When CoSiV (space group F-43m, no. 216) is calculated with GGA-PBE, the V/N is 13.3 Å^3/atom. When CoSiV (Pnma) is measured, the volume is 12.23 Å³/atom (293 K, diffraction).

When HfO$_4$Zr (space group Pc, no. 7) is calculated with GGA-PBE, the V/N is 11.9 Å^3/atom.

When O$_2$V (space group I4/mmm, no. 139) (-0.5% equibiaxial strain in (100)) is calculated with MACE-MPA-0 (machine-learned potential), the V/N is 24.4 Å^3/atom. In experiments on unstrained O2V (P21/c), the volume is 9.79 Å³/atom (diffraction).

When Co5Pd3 (space group C2/m) is calculated with GGA-PBEsol, the V/N is 12.2 Å^3/atom.

We ran PBE+U on MgZnO2 (space group P3m1) and found that its V/N is 12.3 Å^3/atom.

We ran SevenNet-0 (machine-learned potential) on NbO$_4$Y (space group P2$_1$, no. 4) (P = 1.5 GPa) and found that its V/N is 12.4 Å^3/atom. Experimentally, NbO4Y (C2/c) at ambient pressure has a volume of 12.22 Å³/atom (diffraction).

We ran PET-OMat-S (machine-learned potential) on Al$_5$InSb$_6$ (space group C222, no. 21) ([100] axis strained uniaxially by +1.2%) and found that its V/N is 31.3 Å^3/atom.

We ran GGA-PBE on Mo4Fe2C (space group Fd-3m) and found that its V/N is 13.0 Å^3/atom.

We ran MACE-MPA-0 (machine-learned potential) on Al$_2$In$_2$O$_3$S$_3$ (space group R3, no. 146) (P = 10 GPa) and found that its V/N is 13.3 Å^3/atom.

When CoGePt$_3$Si$_3$ (space group Pm, no. 6) is calculated with GGA-PBEsol, the V/N is 14.3 Å^3/atom.

We ran MACE-MPA-0 (machine-learned potential) on Fe$_2$TiV (space group P4/mmm, no. 123) (-1% equibiaxial strain in (001)) and found that its V/N is 12.2 Å^3/atom.

We ran GGA-PBEsol on SnGe2SeTe2 (space group P3m1) and found that its V/N is 26.3 Å^3/atom.

We ran PET-OMat-S (machine-learned potential) on InBPSb (space group R3m) and found that its V/N is 22.3 Å^3/atom.

When T2-Al$_2$C$_2$Mg (+1.2% equibiaxial strain in (0001)) is calculated with MACE-MPA-0+D3(BJ) (machine-learned potential), the V/N is 11.5 Å^3/atom. In the lab, unstrained Al2C2Mg (P-3m1) shows a volume of 11.49 Å³/atom (298 K, diffraction).

When AgCu (space group P4/mmm, no. 123) ([001] axis strained uniaxially by +1.5%) is calculated with DFT-LDA, the V/N is 13.6 Å^3/atom.

When CaFeH$_6$Mg (space group F-43m, no. 216) (-0.75% equibiaxial strain in (110)) is calculated with DFT-LDA, the V/N is 7.8 Å^3/atom.

When Al3AsS3 (space group R3m) is calculated with MACE-MPA-0 (machine-learned potential), the V/N is 20.5 Å^3/atom.

We ran GGA-PBE on TaVCSi (space group R3m) and found that its V/N is 13.0 Å^3/atom.

When Cu$_2$LaSn$_2$ (space group P4/nmm, no. 129) ([001] axis strained uniaxially by +3%) is calculated with GGA-PBE, the V/N is 22.1 Å^3/atom. Experiment gives unstrained Cu2LaSn2 (P4/nmm) a volume of 20.94 Å³/atom (diffraction).

When Hf$_7$O$_{16}$Sr$_2$ (space group R-3, no. 148) (-0.75% equibiaxial strain in (0001)) is calculated with MACE-MPA-0 (machine-learned potential), the V/N is 12.6 Å^3/atom.

We ran MACE-MPA-0 (machine-learned potential) on Ta2WGe6 (space group C222) and found that its V/N is 15.9 Å^3/atom.

We ran GGA-PBE on HfN$_3$VZr (space group P3m1, no. 156) (remark: doubtful) and found that its V/N is 10.9 Å^3/atom.

We ran GGA-PBEsol on BiO$_4$Sb (space group Cmmm, no. 65) (-0.8% equibiaxial strain in (001)) and found that its V/N is 14.2 Å^3/atom. As measured, unstrained BiO4Sb (C2/c) has a volume of 12.86 Å³/atom (293 K, diffraction).

When Co$_6$NbTa (space group P4/mmm, no. 123) (+2.4% equibiaxial strain in (100)) is calculated with GGA-PBE, the V/N is 12.3 Å^3/atom.